Simulation summary

MgZn5S3Se3 (P3m1), -1.2% biaxial strain in the (0001) plane / r²SCAN / lowest q = 0 optical phonon frequency ν_opt (minus sign if imaginary): 32.16 cm-1 / mean clamped-ion dielectric constant: 5.515 / long-wavelength index of refraction (isotropic average): 2.348 / birefringence (ne − no): 0.002
Mg3Hg3Se2S4 (Cm) / GGA-PBEsol / lowest q = 0 optical phonon frequency ν_opt (minus sign if imaginary): 25.95 cm-1
TiS3 (Cmcm) / rVV10 / lowest q = 0 optical phonon frequency ν_opt (minus sign if imaginary): 60.60 cm-1
BaIrZnIn (R3m) / PET-OMAD-S (machine-learned potential) / lowest q = 0 optical phonon frequency ν_opt (minus sign if imaginary): 59.61 cm-1
Zr₃Sc (P4/mmm, tetragonal) / PET-OMat-S (machine-learned potential) / lowest q = 0 optical phonon frequency ν_opt (minus sign if imaginary): 81.94 cm-1
alpha-TeO2 (P41212), -3% biaxial strain in the (110) plane / GGA-PBEsol / lowest q = 0 optical phonon frequency ν_opt (minus sign if imaginary): 65.52 cm-1 / mean clamped-ion dielectric constant: 6.448 / long-wavelength index of refraction (isotropic average): 2.539 [measured: unstrained TeO2 (P41212): refractive index 2.26 (at 633 nm); unstrained TeO2 (alpha, tetragonal paratellurite, P41212): electronic permittivity 5.38 (single crystal, along c, 300 K, FT-IR reflectance)]
InGa₃AsBi₃ (Amm2, orthorhombic) / MACE-MPA-0 (machine-learned potential) / lowest q = 0 optical phonon frequency ν_opt (minus sign if imaginary): 33.01 cm-1
AlOsMoLi (F4̄3m, cubic), +2.4% biaxial strain parallel to (001) / LDA / lowest q = 0 optical phonon frequency ν_opt (minus sign if imaginary): 182.0 cm-1
ordered Hf₀.₅Zr₀.₅S₂ (P2/m, monoclinic), under uniaxial strain of -1% in the [010] direction / r2SCAN+D3(BJ) / lowest q = 0 optical phonon frequency ν_opt (minus sign if imaginary): 21.41 cm-1
SnCdK₂S₄ (C2, monoclinic) / r²SCAN / lowest q = 0 optical phonon frequency ν_opt (minus sign if imaginary): 61.14 cm-1 / mean clamped-ion dielectric constant: 4.199 / long-wavelength index of refraction (isotropic average): 2.049
Zn2SSe (I-42d), +0.5% biaxial strain in the (110) plane / HSE / lowest q = 0 optical phonon frequency ν_opt (minus sign if imaginary): 80.65 cm-1
RuV₂Ti (F4̄3m, cubic), at 9 GPa / HSE / lowest q = 0 optical phonon frequency ν_opt (minus sign if imaginary): 227.3 cm-1
TiMo₂Te₆ (C2/m, monoclinic) / r2SCAN+rVV10 / lowest q = 0 optical phonon frequency ν_opt (minus sign if imaginary): -50.57 cm-1
TaGe2 (P6222), +1.5% shear strain between [0001] and [1-100] / GGA-PBEsol / lowest q = 0 optical phonon frequency ν_opt (minus sign if imaginary): 71.61 cm-1
ordered PbS₀.₅Se₀.₅ (I4₁/amd, tetragonal) / BEEF-vdW / lowest q = 0 optical phonon frequency ν_opt (minus sign if imaginary): -31.66 cm-1
SrCaAg2Cu2Si4 (C222) / MACE-MPA-0 (machine-learned potential) / lowest q = 0 optical phonon frequency ν_opt (minus sign if imaginary): 62.26 cm-1
CaGa2Se4 (I422) / PET-OMAD-S (machine-learned potential) / lowest q = 0 optical phonon frequency ν_opt (minus sign if imaginary): 64.87 cm-1
AgYS₂ (P2/m, monoclinic) / GGA-PBEsol / lowest q = 0 optical phonon frequency ν_opt (minus sign if imaginary): 55.50 cm-1 / mean clamped-ion dielectric constant: 7.408 / long-wavelength index of refraction (isotropic average): 2.722
AcMgSiBr (R3̄m, rhombohedral), lattice parameters set to MgAcGeBr values / r2SCAN+D3(BJ) / lowest q = 0 optical phonon frequency ν_opt (minus sign if imaginary): 37.62 cm-1
ordered Sn₁.₅Si₁.₅Pb (P3m1, trigonal) / GGA-PBEsol / lowest q = 0 optical phonon frequency ν_opt (minus sign if imaginary): 28.35 cm-1
GaSbSe₄ (P4̄2c, tetragonal) / r2SCAN+D3(BJ) / lowest q = 0 optical phonon frequency ν_opt (minus sign if imaginary): 42.16 cm-1
In₂CuPd (Fm3̄m, cubic) / GGA-PBEsol / lowest q = 0 optical phonon frequency ν_opt (minus sign if imaginary): 87.32 cm-1
In₂B₂N₂SbAs (Cm, monoclinic) / GGA-PBEsol / lowest q = 0 optical phonon frequency ν_opt (minus sign if imaginary): 73.30 cm-1
La₂Pd₂PBiO₂ (P4mm, tetragonal), at 10 GPa / GGA-PBEsol / lowest q = 0 optical phonon frequency ν_opt (minus sign if imaginary): 60.76 cm-1
Ta8Ir (I4/mmm), on the lattice of V8Ir / GGA-PBEsol / lowest q = 0 optical phonon frequency ν_opt (minus sign if imaginary): 137.8 cm-1
rhombohedral barium bismuthate, [11̄00], [0001] shear strain component = +2.25% / PET-OMAD-S (machine-learned potential) (remark: doubtful: the cells may differ in a second way, such as a distortion that only some of them made, so their differences needn't come from the stated change) / lowest q = 0 optical phonon frequency ν_opt (minus sign if imaginary): 69.92 cm-1
Na₃H₂F (Immm, orthorhombic) / PET-MAD-S 1.6 (machine-learned potential) / lowest q = 0 optical phonon frequency ν_opt (minus sign if imaginary): 147.1 cm-1
ordered ZrS₂Br₁.₅Cl₀.₅ (P1, triclinic) / HSE06+D3(BJ) / lowest q = 0 optical phonon frequency ν_opt (minus sign if imaginary): 72.41 cm-1
Sr2HfSe4 (I4/mmm) / GGA-PBEsol / lowest q = 0 optical phonon frequency ν_opt (minus sign if imaginary): -50.39 cm-1
ordered In₀.₂Al₀.₈As₀.₈Sb₀.₂ (I4̄m2, tetragonal) / GGA-PBEsol / lowest q = 0 optical phonon frequency ν_opt (minus sign if imaginary): 50.78 cm-1
MgLa2SiO6 (R-3) / r²SCAN / lowest q = 0 optical phonon frequency ν_opt (minus sign if imaginary): 44.23 cm-1 / mean clamped-ion dielectric constant: 4.362 / long-wavelength index of refraction (isotropic average): 2.089 / birefringence (ne − no): -0.018
PtF₂Br₂ (Cmmm, orthorhombic) / HSE06+D3(BJ) / lowest q = 0 optical phonon frequency ν_opt (minus sign if imaginary): 86.80 cm-1